Formula	Symmetry	System	experimental value	Theory	Remark	Result
ScHfRe$_3$Al	No. 160	-	-	r²SCAN	-	magnetic moment per atom 0.00 Bohr magnetons per atom
PbTi$_2$O$_6$	No. 12	-	-	r2SCAN+rVV10	-	atomic volume 11.9 A^3/atom
RbNaLiTlF$_6$	No. 14	-	-	r²SCAN	-	atomic volume 14.8 A^3/atom
TiMo$_2$Ga$_2$B$_4$	No. 71	-	-	r²SCAN	-	incompressibility 235 GPa
LiAg$_3$Ge$_2$O$_6$	No. 193	-	-	HSE06	-	calculated E$_g$ 2.05 eV
Mg$_3$Si$_2$Te$_6$	No. 163	-	-	r2SCAN+rVV10	-	incompressibility 36 GPa
NaZr2N3	P-3m1	interstitial H	-	r²SCAN	may include the filling of a band	H–host binding energy for a single guest atom -0.87 eV
Rb2LiAlAs2	Pmma	-	-	HSE06+D3	-	magnetic moment per atom 0.00 Bohr magnetons per atom
Zn$_3$Be$_8$GaTe$_{12}$	No. 1	-	-	r2SCANh	-	atomic volume 24.6 A^3/atom
fluorite-type cobalt disilicide	-	(111)-oriented surface, NM calculation	CoSi2 (Fm-3m): work function = 4.4 eV	PBEsol	-	workfunction 5.14 eV
FeRuIrGe	No. 129	(201)-oriented surface	-	r²SCAN	-	surface formation energy 1.88 J/m2
Sc$_2$HfTaRu$_4$	No. 166	(01$\bar{1}$8)-oriented surface	-	r²SCAN	-	surface formation energy 2.54 J/m2
VRe$_2$N$_2$	No. 194	(10$\bar{1}$0)-oriented surface	-	r²SCAN	-	workfunction 5.34 eV
Sb2O3	Fd-3m	-	volume = 17.17 Å³/atom (diffraction)	r²SCAN	-	atomic volume 18.1 A^3/atom
Ru2HfGe	Fm-3m	-	-	r²SCAN	-	incompressibility 233 GPa
Fr$_2$CaAt$_4$	No. 139	-	-	an estimate of Ce³⁺'s light (PBEsol ΔSCF and a learned potential's force constants, scaled to measurement)	-	est. Ce(III) 5d-to-4f transition energy in emission 3.00 eV